Simulation summary

According to r2SCAN meta-GGA, the Ir-Sn compound Ir7Sn (space group Fm-3m) (remark: doubtful) has a density of states within about 0.2 eV of the Fermi energy of 0.729 states/eV per atom and a second-order elastic constant C44 of 208.0 GPa. According to DFT-LDA, Ba3In2O6 (space group I4/mmm) (-2.4% biaxial strain in the (001) plane) has a calculated E_g (direct) of 1.611 eV. According to PET-OMAD-S (machine-learned potential), LiCdInTe2Se (space group P1) (P1 order with 50% unlike pairs) has a configurational energy (Cm ordering taken as zero) of 25.23 meV atom⁻¹. At the rVV10 level, ZrW2Se8 (space group P-3m1) shows a harmonic mean of the directional hole effective masses of 0.533 m_0. At the HSE06 hybrid DFT level, CdCrSi4O10 (space group P4/ncc) shows a K_0 of 114 GPa. According to DFT-LDA, C5H5FBrN (space group P21/m) (under 1.5 GPa pressure) (remark: doubtful) has a m_e* of 2.14 m_0. At the DFT (PBEsol) level, RuGaF6 (ruthenium gallium fluoride) (space group R-3) shows a second-order elastic constant C44 of 61.39 GPa, a largest local magnetic moment (spin contribution) of 0.690 Bohr magnetons, a Poisson's ratio (Hill) of 0.174, a speed of sound (longitudinal, polycrystalline) of 4.295 km/s, a transverse elastic wave velocity in the polycrystal of 2.697 km/s and a θ_D from elastic constants of 386.4 K. At the mBEEF level, the Sc-Ir-Ga compound ScIr2Ga (space group Fm-3m) shows a mean atomic volume of 15 Å3/atom. According to r2SCAN meta-GGA, HoSe (space group I4/mmm) (+3% uniaxial strain along [100], other dimensions held) has a density of states within about 0.4 eV of the Fermi energy of 0.935 states/eV per atom, a largest local magnetic moment (spin contribution) of 3.426 Bohr magnetons, an E_strained − E_unstrained of -56.68 meV atom⁻¹ and an applied uniaxial stress (σ > 0 for tension) of 2.009 GPa. According to DFT (PBEsol), Hf3Zr2CrN6 (hafnium zirconium chromium nitride) (space group P2/m) (uniaxial ε_[100] = +2%, ε_⊥ = 0) has a mean nearest-neighbour distance of 2.200 angstrom, a shortest bond length from N to its first coordination sphere of 2.146 angstrom and a first-shell N bond distance (max.) of 2.341 angstrom. According to DD-RSH-CAM, LaFBr2 (space group R3m) has a calculated band gap E_g of 6.3 eV. At the MACE-MPA-0+D3(BJ) (machine-learned potential) level, Ge4RuP4 (space group P1) (uniaxial strain ∥ [100]: -0.75%) shows an E_strained − E_unstrained of 0.285 meV atom⁻¹ and an applied uniaxial stress (σ > 0 for tension) of -0.667 GPa. According to SevenNet-l3i5 (machine-learned potential), Hf4TiAl3 (space group Fmmm) (remark: without LO-TO splitting) has a top zone-centre optical mode of 294 1/cm. At the AM05 level, 2H-CuAlO2 (space group P63/mmc) (+1% biaxial strain in the (10-10) plane) shows a mean atomic volume of 10 Å3/atom. As measured, unstrained CuAlO2 (P63/mmc) has a volume of 9.99 Å³/atom (diffraction). At the HSE06 hybrid DFT level, the Co-Pd-Pt-Ni compound Co4Pd5PtNi2 (space group P1) (P1 chemical order, 35% hetero-pairs) (remark: doubtful: it includes the strain energy of another functional's geometry) shows an E − E(P1 order, 40% unlike pairs) of 3.407 meV atom⁻¹. According to rev-vdW-DF2, MoTiS2Te2 (space group P-6m2) has a density of states within about 0.2 eV of the Fermi energy of 0.721 states/eV per atom, a spin polarization near the Fermi level of 24.80 % and a largest local magnetic moment (spin contribution) of 0.172 Bohr magnetons. At the DFT (PBEsol) level, the Nb-Ru-Co-Al compound NbRu5CoAl5 (space group I-4m2) (under 3 GPa pressure) shows a mean atomic volume of 13 Å3/atom. According to r2SCAN meta-GGA, TiGeO4 (space group I-4) ((001) plane strained biaxially by +0.75%) has a mean atomic volume of 21 Å3/atom. According to DFT-LDA, MgPd2Zn (space group Fm-3m) has a heat of formation of -0.7 eV/atom. According to r2SCAN meta-GGA, Al8PAs5Sb2 (space group R3m) has a mean atomic volume of 24 Å3/atom. According to r2SCAN meta-GGA, Fe2NiIrGe8 (iron nickel iridium germanide) (space group Immm) has a calculated band gap E_g of 0.0 eV. According to DFT (PBEsol), gallium orthovanadate (space group I41/amd) has a calculated E_g (direct) of 3.255 eV. At the PET-OMAD-S (machine-learned potential) level, the Sc-Au-Hg compound ScAuHg (space group P4/mmm) (remark: without LO-TO splitting) shows a top zone-centre optical mode of 231 1/cm. At the TASK level, Mn4PdPt (space group Amm2) shows a net magnetization of 2.6 μ_B/atom. According to SevenNet-l3i5 (machine-learned potential), the Mn-Ni compound MnNi2 (space group Immm) (remark: not the ground state) has a heat of formation of -0.1 eV/atom. At the HISS level, C8H12 (space group C2/c) (under 2 GPa pressure) shows a calculated E_g (direct) of 7.950 eV and a harmonic mean of the directional hole effective masses of 4.057 m_0. According to DFT (PBEsol), the Mn-Cu-Cd compound MnCu4Cd5 (space group P4/mmm) has a density of states within about 0.2 eV of the Fermi energy of 0.391 states/eV per atom, a largest local magnetic moment (spin contribution) of 3.550 Bohr magnetons and a local orbital moment on the most magnetic species of 0.008 Bohr magnetons. At the MACE-MPA-0 (machine-learned potential) level, CsTmO2 (cesium thulium oxide) (space group R-3m) shows a heat of formation of -2.8 eV/atom. At the mBEEF level, SrHfSb2 (strontium hafnium antimonide) (space group R-3m) shows a mean atomic volume of 30 Å3/atom. At the HSE06 hybrid DFT level, AcCd2BiO6 (space group R3) (-3.6% biaxial strain in the (0001) plane, other dimensions held) shows a m_e* of 0.31 m_0. At the DFT (PBEsol) level, the W-Ni-Pt compound W2NiPt (space group Pmmm) shows a density of states within about 0.2 eV of the Fermi energy of 0.717 states/eV per atom, an average Fermi velocity of 3.771 10⁵ m/s, an isotropic shear modulus μ (Hill approximation) of 110.3 GPa, an E_Hill of 295.2 GPa, a Poisson's ratio (Hill) of 0.338 and a speed of sound (longitudinal, polycrystalline) of 4.968 km/s. According to MS-PBEl, Y2Pd12BiP (yttrium palladium bismuth phosphide) (space group I4/mmm) has a density of states within about 0.4 eV of the Fermi energy of 0.463 states/eV per atom.